DFT results

| crystal | space group | case | functional | remark | result | experiment |
|---|---|---|---|---|---|---|
| tetragonal ThCr$_2$Si$_2$C | P4/mmm, No. 123 | - | r²SCAN | the magnetic order is undecided | largest atomic moment 1.40 μB; magnetisation 0.00 T; size of the spin polarisation at Fermi level 0.00 %; lead of parallel spins over the best other order -1 meV per magnetic atom | - |
| tetragonal TlGaSe$_2$ | I4/mcm, No. 140 | - | an optimally tuned hybrid (PBE-based, with a spin-orbit correction) | - | calculated excess of the least direct gap over the band gap, by the optimally tuned hybrid 0.00 eV | - |
| orthorhombic GdMnO$_3$ | - | - | r²SCAN+U+rVV10 | - | largest atomic moment 6.85 μB; magnetisation 0.61 T; lead of parallel spins over the best other order -12 meV per magnetic atom | - |
| (031)-oriented orthorhombic PrAsO surface | Imm2, No. 44 | - | r²SCAN | - | surface energy 0.76 J/m² | - |
| (001)-oriented orthorhombic TaBe surface | Cmcm, No. 63 | - | PBEsol | - | surface energy 3.09 J/m² | - |
| α-NiMoO4 | C2/m | - | r²SCAN | - | energy of formation -1.84 eV per atom | formation enthalpy -251.3 kcal/mol (298 K) |
| monoclinic YMoN$_3$ | C2/c, No. 15 | Sb dopant on a Mo site (SbMo) | r²SCAN, against HSE06's band edges | - | defect's donor level, below the conduction-band bottom 1.55 eV; defect's acceptor level, above the valence-band top 1.43 eV; defect's deepest level, from the nearer band edge 1.43 eV | - |
| monoclinic TiNb$_4$C$_4$ | Cm, No. 8 | - | r²SCAN | - | calculated band gap 0.00 eV | - |
| orthorhombic Mn$_2$Pt$_5$Zn | Pbam, No. 55 | neutral Mn vacancy (VMn) | r²SCAN | - | change of the net moment by a vacancy -5.04 μB | - |
| orthorhombic Mg$_2$SiO$_4$ | Pbam, No. 55 | - | HSE06 | - | least vertical distance from the electrons' band to the next, near its edge, in HSE06, up to 5 eV 1.88 eV | - |
| hexagonal Ni$_2$Sn | P6$_3$/mmc, No. 194 | Ar interstitial (Ar$_\text{i}$) | r²SCAN | - | volume that one added Ar atom takes up 60.2 Å³; change of the cell's net moment with one Ar atom added 0.00 μB | - |
| monoclinic Ge$_3$F$_8$ | P2$_1$/c, No. 14 | vanadium dopant on a Ge site | the study of a defect in HSE06 (with r²SCAN+rVV10's lattice and size correction) | - | defect's donor level by HSE06, below the conduction-band bottom 5.34 eV; defect's acceptor level by HSE06, above the valence-band top 2.19 eV; defect's deepest level by HSE06, from the nearer band edge 2.19 eV | - |
| orthorhombic CaCuIn$_2$ | Cmcm, No. 63 | - | PBEsol | - | volume 21.5 Å³ per atom | volume 22.09 Å³/atom (diffraction) |
| (101)-oriented tetragonal Na$_3$Sn surface | I4/mmm, No. 139 | - | r²SCAN | - | surface energy 0.33 J/m² | - |
| tetragonal Zr$_4$CuSi | P4/mcc, No. 124 | - | r²SCAN | - | volume 19.3 Å³ per atom | - |
| P2-NaCoO2 | P63/mmc | (10-10) surface, no spin | r²SCAN | - | surface energy 1.40 J/m² | - |
| tetragonal Mg$_6$In$_2$N | P4/mmm, No. 123 | - | PBEsol | - | energy of formation -0.27 eV per atom | - |
| monoclinic Al$_2$Si$_2$O$_7$ | C2/m, No. 12 | - | r²SCAN | - | volume 9.8 Å³ per atom | - |
| Sr3SbP | P21/c | - | r²SCAN+rVV10 | - | energy of formation -1.23 eV per atom | - |
| Ce3Pd4Si4 | Immm | - | r²SCAN | - | density 7.31 g/cm³; energy above competing phases 0 meV/atom; cohesive energy 5.22 eV/atom; states at Fermi level 0.90 per eV per atom | - |
| monoclinic Rb$_5$GdMo$_4$O$_{16}$ | P2/m, No. 10 | - | r²SCAN+U | - | shear modulus 18 GPa; Young's modulus 46 GPa | - |
| rhombohedral LaGdO$_2$ | R$\bar{3}$m, No. 166 | - | r²SCAN | - | energy of formation -3.07 eV per atom | - |
| tetragonal W$_2$AlSi$_3$ | P4mm, No. 99 | - | r²SCAN | - | net moment 0.00 μB per atom | - |
| rhombohedral UHfZr$_2$C$_4$ | R3m, No. 160 | - | r²SCAN | - | volume 13.6 Å³ per atom | - |
| PaNi4Pt | F-43m | (110) surface | the study of adsorption in BEEF-vdW (on RPBE's structures) | - | spread of the adsorption energy of H over BEEF-vdW's ensemble 0.07 eV; spread of the adsorption energy of S over BEEF-vdW's ensemble 0.20 eV; spread of the adsorption energy of H less that of S over BEEF-vdW's ensemble 0.15 eV | - |
| monoclinic NaYMgWO$_6$ | P2$_1$, No. 4 | - | r²SCAN | - | energy of formation -2.92 eV per atom | - |
| (021)-oriented orthorhombic Pd$_2$PtCd surface | Cmmm, No. 65 | - | r²SCAN | - | surface energy 1.33 J/m² | - |
| (010)-oriented monoclinic Cu$_2$CdGeTe$_3$Se surface | Cm, No. 8 | - | r²SCAN | on (010), next to Cu | barrier to splitting adsorbed CH4 in r2SCAN 1.68 eV; barrier to splitting gaseous CH4 in r2SCAN 1.552 eV; transition-state energy for splitting CH4 in r2SCAN 1.55 eV | - |
| Gd3Y5O12 | P1 | - | r²SCAN | - | bulk modulus 146 GPa | - |
| tetragonal Ag₂CuPTe₄ | I-4, no. 82 | aluminum interstitial defect | the study of a defect (r²SCAN+rVV10, against HSE06's band edges) | - | defect's formation energy in mid-gap, under the growth that favours it 2.11 eV; interstitial's formation energy in mid-gap, from its element 0.64 eV | - |
| Mg2GeS4 | Pnma | Ga on Ge's site | the study of a defect (r²SCAN, against HSE06's band edges, with one trapped carrier's self-interaction removed) | - | defect's formation energy in mid-gap, under the growth that favours it 0.12 eV; defect's formation energy in mid-gap on its cheapest site, under the growth that favours it 0.12 eV | - |
| (100)-oriented tetragonal Zn$_5$In$_2$S$_8$ surface | I$\bar{4}$m2, No. 119 | - | r²SCAN | - | surface energy 0.47 J/m² | - |